According to LDA, Sc2Fe2CSn2 (C2/m) (spins ferromagnetic) has a density of states within about 0.4 eV of the Fermi level of 0.801 states/eV per atom, a spin polarisation near the Fermi level of -0.14 % and a largest spin moment on one atom of 1.817 μB. According to PET-OMat-S (machine-learned potential), Co7Ir2Ru3 (P3m1, No. 156) has a volume of 12.4 Å³/atom. At the HSE06 level, Ti2Nb4Ni9 (C2/m) (remark: doubtful: it includes the strain energy of another functional's geometry) shows a formation energy of -0.12 eV/atom. According to r2SCAN, WTaN2 (P-6m2, No. 187) ((0001) in-plane biaxial strain of -1.2%) has a density of states within about 0.2 eV of the Fermi level of 0.390 states/eV per atom, a mean Fermi velocity of 5.732 10⁵ m/s, an energy relative to the unstrained cell of 6.948 meV/atom and a mean in-plane stress, positive in tension of -9.214 GPa. At the r2SCAN level, Pb3Si3N8 (P-6, No. 174) ((0001) in-plane biaxial strain of +0.8%) shows a calculated band gap of 0.28 eV. According to PBEsol, Al4InAsPSb3 (Cm, No. 8) has a volume of 26.8 Å³/atom. According to HSE06, CdYCsCl6 (P312, No. 149) (at the lattice parameters of CsScCdCl6) has a mean distance to the nearest neighbour of 2.718 Å and a mean distance from the Y site to its 6 nearest neighbours of 2.629 Å. At the PET-OMat-S (machine-learned potential) level, Pb2Co (C2/m, No. 12) shows a bulk modulus of 47 GPa. At the WC level, PbAlFe (I4mm, No. 107) shows a density of states within about 0.2 eV of the Fermi level of 1.037 states/eV per atom, a mean Fermi velocity of 2.582 10⁵ m/s, a spin polarisation near the Fermi level of -45.28 % and a largest spin moment on one atom of 1.652 μB. At the r2SCAN level, Cu3Au2YO6 (C2/m, No. 12) shows a density of 7.115 g/cm³, a mean distance to the nearest neighbour of 1.879 Å, a lattice constant a of 6.440 Å, a lattice constant b of 9.558 Å, a lattice constant c of 6.079 Å and a β of the conventional cell of 106.3 °. At the MACE-MPA-0 (machine-learned potential) level, Sc2Rh4TlAl (P4/mmm) shows a lowest optical phonon at the zone centre (negative if imaginary) of 105.3 cm⁻¹. At the r2SCAN level, NbLi7O6 (R3, No. 146) ((11-20) in-plane biaxial strain of +1%) shows a hole mass (harmonic mean over directions) of 1.285 m_e, an energy relative to the unstrained cell of 0.882 meV/atom and a mean in-plane stress, positive in tension of 1.974 GPa. At the r2SCAN+rVV10 level, GaFeVC (P63mc, No. 186) shows a calculated band gap of 0.00 eV. At the HSE06 level, La2MgGeO6 (R-3, No. 148) shows a mean electron effective mass of 1.37 m_e. According to WC, Ag4Sc5Si (P4/mmm, No. 123) (remark: doubtful: the average over energy may be far from the value at the Fermi level itself, and can even change the other way) has a density of states within about 0.2 eV of the Fermi level of 0.911 states/eV per atom. According to MACE-MPA-0 (machine-learned potential), Fe3CrV8 (C2/m, No. 12) has a bulk modulus of 169 GPa. At the HSE03 level, W5Ti4 (P-3m1, No. 164) ((10-10) in-plane biaxial strain of +1%) shows a density of states within about 0.2 eV of the Fermi level of 1.017 states/eV per atom, an energy relative to the unstrained cell of 3.087 meV/atom and a mean in-plane stress, positive in tension of 2.972 GPa. According to HSE06, Sc5Hf3As8 (R-3m) has a formation energy of -1.45 eV/atom. At the MACE-MPA-0 (machine-learned potential) level, Sc2Cd (I4/mmm) (remark: without LO-TO splitting) shows a highest zone-center phonon frequency of 179 cm-1. According to HISS, C16H8Br2As2O2 (P21/c, No. 14) (remark: doubtful: the cells may differ in a second way, such as a distortion that only some of them made, so their differences needn't come from the stated change) has a calculated smallest direct gap of 1.320 eV and a hole mass (harmonic mean over directions) of 0.577 m_e. At the PBEsol level, Sc2ZnGeN4 (I-42m, No. 121) shows a density of 4.612 g/cm³, a mean distance to the nearest neighbour of 1.955 Å, a lattice constant a of 4.712 Å, a lattice constant c of 9.207 Å and a mean distance from the Sc site to its 4 nearest neighbours of 2.069 Å. According to PET-OMat-S (machine-learned potential), GaHg2AgTe4 (I-42m, No. 121) ((001) in-plane biaxial strain of -1.5%) has a volume of 33.9 Å³/atom. At the PBEsol level, MnNi5 (Cmmm) shows a net magnetic moment of 0.99 μB/atom. According to SCAN, AlAgIrNb (P42/mmc, No. 131) has a calculated band gap of 0.00 eV. According to LDA, Mn3GeSn2 (P6/mmm, No. 191) (alternating spin-up and spin-down (0001) planes) (remark: doubtful: it includes the strain energy of another functional's geometry) has an energy relative to the ferromagnetic start of 35.86 meV per Mn atom. According to r2SCAN, Hg4CoY5 (P4/mmm, No. 123) (remark: doubtful) has a net magnetic moment of 0.07 μB/atom. According to MACE-MPA-0 (machine-learned potential), Co2Fe5 (C2/m, No. 12) (+1.5% strain applied along the [010] axis) has an energy relative to the unstrained cell of 1.386 meV/atom and a uniaxial stress, positive in tension of 2.486 GPa. When IrTa (Pmma) is measured, the volume is 15.47 Å³/atom (diffraction). According to BEEF-vdW, IrTa (Pnma, No. 62) has a volume of 16.5 Å³/atom. At the HISS level, SnV6Sb (Pm-3, No. 200) shows a calculated band gap of 0.00 eV. At the PBEsol+DMFT level, Co2GdGe2 (I4/mmm, No. 139) (at the lattice parameters of NpCo2Ge2) (remark: 4f levels left out) shows a calculated band gap of 0.00 eV. At the HSE06 level, Mg2Pb3S5 (C2/m, No. 12) (at the lattice parameters of Pb3Cd2S5) shows a calculated smallest direct gap of 2.002 eV. At the PBEsol level, Cd2Pb8Se3STe6 (Pm) (remark: doubtful: the cells may differ in a second way, such as a distortion that only some of them made, so their differences needn't come from the stated change) shows a formation energy of -0.32 eV/atom.